Calculations on a 2D slab of germanium monoxide with WC yield an ionization energy of 5.6 eV.

Calculations on CdSnP2 (P3m1) (at 3 GPa) with PBE yield a density of states within about 0.2 eV of the Fermi level of 0.149 states/eV per atom and a mean Fermi velocity of 2.696 10⁵ m/s.

Calculations on trigonal tellurium (P3_121) ([1-100] axis strained uniaxially by +0.75%) with PBEsol yield a volume of 32 Å³ per atom. Measurements on unstrained Te (P3121) find a volume of 33.94 Å³/atom (diffraction).

With PBE+D3(BJ), we obtain for WNbS2Te2 (P-6m2) a density of 7.849 g/cm³, a mean distance to the nearest neighbour of 2.601 Å, a lattice constant a of 3.386 Å, a lattice constant c of 12.70 Å and a mean distance from the Nb site to its 6 nearest neighbours of 2.486 Å.